alpha-gallia in R$\bar{3}$c, no. 167 / GFN1-xTB (tight binding) / volume 10.4 A^3/atom; vs experimental value: Ga2O3 (C2/m): volume 10.44 Å³/atom (273 K, diffraction)
TiHf3C3N in R3m, +1% biaxial strain in the (0001) plane / PBEsol / volume 11.7 A^3/atom
tetragonal hafnium dioxide / PET-OMAD-S+D3(BJ) (machine-learned potential) / volume 10.7 A^3/atom; vs experimental value: HfO2 (P21/c): volume 11.53 Å³/atom (diffraction)
GeSiO$_4$ in C2/m, no. 12 / SevenNet-l3i5 (machine-learned potential) / volume 8.8 A^3/atom
cubic perovskite strontium hafnium oxide / MACE-MPA-0 (machine-learned potential) / volume 14.2 A^3/atom
body-centered cubic iridium / MEAM (force field) (remark: doubtful: the cell is unstable against strain in DFT) / VRH shear modulus G 140.8 GPa / polycrystalline Young's modulus (Hill) 358.0 GPa; vs experimental value: Ir (Fm-3m): shear modulus 209 GPa (polycrystal, 298 K), Young's modulus 527 GPa (dynamic)
SnSSe in P3m1, no. 156 / PBE+D3(BJ) / formation energy -0.45 eV atom⁻¹
yttrium aluminum nitride Y$_2$AlN$_3$ in R3, no. 146 / PET-OMat-S (machine-learned potential) / formation energy -1.41 eV atom⁻¹
CaMn2O4 in C2/c / revTPSS (remark: doubtful: it includes the strain energy of another functional's geometry) / formation energy -2.10 eV atom⁻¹
Zn3InGaO6 in R3m, +3% uniaxial strain along [0001], other dimensions held / LDA / electron effective mass m* 0.14 mₑ; vs experimental value: unstrained Zn3InGaO6 (R-3m): electron mass 0.2 m_e (Seebeck coefficient against carrier density)
M'-YTaO4 in P2/c, +1% biaxial strain in the (100) plane / PBEsol / volume 12.3 A^3/atom; vs experimental value: unstrained YTaO4 (P2/c): volume 12.21 Å³/atom (diffraction)
zinc-blende tin monocarbide in F$\bar{4}$3m, no. 216 / LDA / volume 15.6 A^3/atom
wurtzite-derived zinc silicon nitride, biaxial ε$_∥$ = +1.6%, (010) plane / r2SCAN / longest Si–neighbour distance in the first coordination sphere 1.762 Å / strain perpendicular to the (010) plane -1.047 %
Ba2TaSnO6 in P4/mmm, +3.6% biaxial strain in the (001) plane / SevenNet-l3i5 (machine-learned potential) / ΔE vs. the undeformed cell 30.76 meV atom⁻¹ / mean in-plane normal stress in the tension-positive convention 8.658 GPa
hafnium tin oxide Hf$_2$SnO$_6$ in P$\bar{3}$m1, no. 164, pressurized to 10 GPa / PW91 / electron effective mass m* 0.68 mₑ
Cd$_2$SSe in R3m, no. 160 / SevenNet-l3i5+D3(BJ) (machine-learned potential) / volume 27.0 A^3/atom
TiNbAl6 in Cmmm, -0.5% uniaxial strain along [100] / PBE / wavenumber of the lowest-lying optical phonon at the Brillouin zone centre (negative if imaginary) 159.7 1/cm
TaNbO5 in Pm, -3% uniaxial strain along [001] / PBE / calculated direct band gap 2.686 eV
hafnium titanium tantalum silicide HfTiTa$_2$Si$_8$ in Pm, no. 6 / r2SCAN / smallest first-neighbour distance of titanium 2.574 Å / longest Ti–neighbour distance in the first coordination sphere 2.842 Å
NbW3S7Se in Pm, +2% biaxial strain in the (001) plane / LDA / ΔE vs. the undeformed cell 12.33 meV atom⁻¹ / mean in-plane normal stress in the tension-positive convention 5.448 GPa
intermetallic TaW in I4$_1$/amd, no. 141 / PBEsol / calculated energy gap 0.00 eV
orthorhombic perovskite potassium niobium oxide / PBE / volume 13.4 A^3/atom; vs experimental value: volume 12.94 Å³/atom (diffraction)
intermetallic MgZn in P$\bar{6}$m2, no. 187, biaxial ε$_∥$ = +1.5%, (0001) plane / PET-MAD-S 1.6 (machine-learned potential) (remark: without LO-TO splitting) / highest optical phonon frequency at Γ 257 1/cm
iron chromium selenide FeCr$_2$Se$_4$ in C2/m, no. 12, biaxial ε$_∥$ = +3%, (010) plane / MACE-MPA-0 (machine-learned potential) / volume 20.0 A^3/atom
stishovite (SiO2) in P42/mnm, -1.5% uniaxial strain along [100] / GW (G₀W₀@PBE) / calculated direct band gap 8.002 eV; vs experimental value: unstrained SiO2 (P42/mnm): optical gap 8.75 eV (single crystal, 290 K, optical absorption threshold)
dicobalt silicide (Co$_2$Si) in P6$_3$/mmc, no. 194, pressurized to 10 GPa / LDA+SOC / DOS within ~0.2 eV of E$_F$ 0.895 states/eV per atom
Ga5AlP6 in C222 / PBE / volume 20.8 A^3/atom
lead ruthenium niobium oxide Pb$_2$RuNbO$_6$ in P4/mmm, no. 123 / PBE / D$_{calc}$ 8.879 g/cm3 / average nearest-neighbor distance 2.146 Å / length of lattice vector a 4.053 Å / unit cell dimension c 8.020 Å / ⟨d$_{NN}$⟩ (Ru site, 6-fold coordination) 2.030 Å
titanium bismuth iron oxide (TiBiFe₂O₆) in R3, no. 146, [112̄0] axis strained by -2.25%, remaining dimensions unchanged / PET-OMat-S (machine-learned potential) / ΔE vs. the undeformed cell 4.710 meV atom⁻¹ / uniaxial stress (+ tensile, − compressive) -5.632 GPa
lead sulphide (PbS) in P6$_3$/mmc, no. 194 / r2SCAN / volume 26.7 A^3/atom; vs experimental value: PbS (Fm-3m): volume 25.98 Å³/atom (200 K, diffraction)
HCrO$_2$ in I4/m, no. 87 / r2SCAN / volume 9.9 A^3/atom; vs experimental value: HCrO2 (Pmn21): volume 7.82 Å³/atom (diffraction)
Al$_2$NP in R3m, no. 160, biaxial ε$_∥$ = -1.5%, (0001) plane / PBE / length of lattice vector a 3.431 Å / unit cell dimension c 17.62 Å / D$_{calc}$ 2.744 g/cm3 / average nearest-neighbor distance 2.032 Å / smallest first-neighbour distance of nitrogen 1.913 Å / longest N–neighbour distance in the first coordination sphere 2.051 Å